DFT results

According to DFT (r2SCAN), Ga2AlAs2Sb in P3m1 (+1.5% axial strain in the [11-20] direction) has a mean transverse strain of -0.337 %.
At the PET-OMat-S (machine-learned potential) level, ZrSnPt2S8 in C2/m shows a lowest optical phonon at the zone centre (negative if imaginary) of -101.0 cm⁻¹.
According to DFT-PBEsol, hcp gold in P63/mmc (remark: doubtful) has a volume of 17.0 Å³ per atom. Experiment gives it a volume of 17.77 Å³/atom (diffraction).
At the DFT-PBE level, AlBN2 in R3m (-1% biaxial strain in the (0001) plane) (remark: doubtful) shows a hole mass (harmonic mean over directions) of 0.719 m_e.
According to DFT (r2SCAN), Ba2F3Cl in R3m (remark: doubtful: it includes the strain energy of another functional's geometry) has a formation energy of -3.82 eV per atom.
According to DFT-PBEsol, CoCuGe2 in Pmn21 (+1% (100) biaxial strain) has a calculated band gap of 0.00 eV.
According to DFT-PBE, In3Al2Sb5 in C2 (remark: doubtful: the gap is so narrow that the bands may be crossed or inverted) has a calculated band gap of 0.14 eV.
At the SevenNet-0 (machine-learned potential) level, Nd2S2Te in P-3m1 shows a lowest optical phonon at the zone centre (negative if imaginary) of 61.34 cm⁻¹.
At the DFT-PBE level, vanadium monocarbide in Fm-3m (cell parameters taken from TaC) shows an elastic constant C44 of 135.4 GPa, a largest spin moment on one atom of 0.000 μB, a Poisson's ratio (Hill average) of 0.137, a longitudinal speed of sound in a polycrystal of 7.166 km/s, a transverse speed of sound in a polycrystal of 4.648 km/s and an elastic Debye temperature of 678.1 K. Experiment gives unstrained VC (Fm-3m) a Poisson's ratio of 0.22 (298 K).
At the DFT-PBEsol level, Ta3Nb2C5 in Cm shows a shortest distance from Ta to its first shell of neighbours of 2.246 Å and a longest distance from Ta to its first shell of neighbours of 2.262 Å.
According to rev-vdW-DF2, bismuth(III) telluride in R-3m (remark: without LO-TO splitting) has a highest zone-center phonon of 138 cm⁻¹. When it is measured, the highest zone-centre phonon is 134 cm⁻¹ (single crystal, 298 K, A1g Raman mode, bulk, Raman spectroscopy).
According to PET-MAD-S 1.6 (machine-learned potential), CdCuS2 in P3m1 (remark: without LO-TO splitting) has a highest zone-center phonon of 332 cm⁻¹.
According to MACE-MPA-0 (machine-learned potential), Pd3Bi2CuSn2 in Pmm2 has a lowest optical phonon at the zone centre (negative if imaginary) of 20.70 cm⁻¹.
At the DFT-PBEsol level, VMo2NbO8 in Pmmm (pressure: 12 GPa) (remark: doubtful) shows a volume of 10.3 Å³ per atom.
According to DFT-PBEsol, WNi3GeSi3 in Pm has a formation energy of -0.32 eV per atom.
According to DFT-PBE, Pb7GeO8 in Cm has a calculated smallest direct gap of 1.103 eV.
At the PBEsol+D3(BJ) level, Ca2LaCP in P4mm shows a volume of 23.4 Å³ per atom.
At the DFT-PBEsol level, Li2HfTeO6 in R3 shows a volume of 10.6 Å³ per atom.
According to DFT-PBEsol, BaPbTi2O6 in P4/mmm (+2% (110) biaxial strain) has an energy relative to the unstrained cell of 10.53 meV/atom and a mean in-plane stress, positive in tension of 6.864 GPa.
At the HSE06@PBE level, a sheet of PbO (+3% uniaxial strain in its plane, at right angles to a shortest lattice vector) shows an electron affinity of 1.84 eV.
At the DFT-PBEsol level, NaZnBO3 in C2/c shows a hole mass (harmonic mean over directions) of 1.379 m_e.
At the revPBE level, LuMn4Al8 in I4/mmm shows a formation energy of -0.33 eV per atom.
According to DFT (LDA), hexagonal tungsten carbide in P-6m2 (cell parameters taken from WN) has a density of states within about 0.2 eV of the Fermi level of 0.133 states/eV per atom.
At the DFT-PBE level, ordered Ge0.4Si0.6 in R3m shows a calculated band gap of 0.57 eV.
At the DFT-PBE level, In2GaP2As in Imm2 (+0.75% biaxial strain in the (001) plane) shows a longest distance from In to its first shell of neighbours of 2.645 Å and a strain normal to the (001) plane of -0.735 %.
According to rigid-ion Morse (force field), rhombohedral BTO (+3% (0001) biaxial strain) (remark: doubtful) has a volume of 13.4 Å³ per atom. Measurements on unstrained BaTiO3 (R3m) find a volume of 12.84 Å³/atom (diffraction).
According to DFT (LDA), a free-standing 2D crystal of ordered TiS0.5Se1.5 (+0.75% in-plane uniaxial strain perpendicular to the shortest lattice vector) has a transverse strain in the plane of -0.127 %.
At the HSE06@PBE level, CuAu-ordered GaAlN2 in P-4m2 (+3% uniaxial strain along [001], other dimensions held) shows a calculated band gap of 3.65 eV.
At the DFT-PBEsol level, Y2InN3 in P-3m1 shows a static dielectric constant of 42.9.
According to MACE-MPA-0 (machine-learned potential), Li4Ag2ZnSi in R3m has a formation energy of -0.24 eV per atom.
At the DFT-PBE level, TaCo12Ga3 in P4/mmm shows a largest spin moment on one atom of 1.500 μB.
At the DFT-PBE level, ZnMnNiO4 in Imma shows a volume of 10.3 Å³ per atom.